compound, space group, system, functional, result, expt.
scheelite-type LuVO4, I41/a, +1.5% shear strain between [100] and [001], hybrid DFT (HSE06), calculated Eg^dir 4.175 eV, unstrained LuVO4 (I41/amd): band gap 3.76 eV (optical absorption)
Rb2Li2CaZnSe4, C222, +2.25% shear strain between [010] and [001], GAM, calculated Eg^dir 2.382 eV, -
LuInSe2, R3m, -1% biaxial strain in the (0001) plane, HISS, calculated Eg^dir 2.634 eV; strain energy per atom 1.506 meV/atom; mean in-plane normal stress in the tension-positive convention -0.876 GPa, -
AgCuMgSnTe4, I-4, +2% uniaxial strain along [001], GW (G0W0 from HSE06), calculated Eg^dir 0.852 eV, -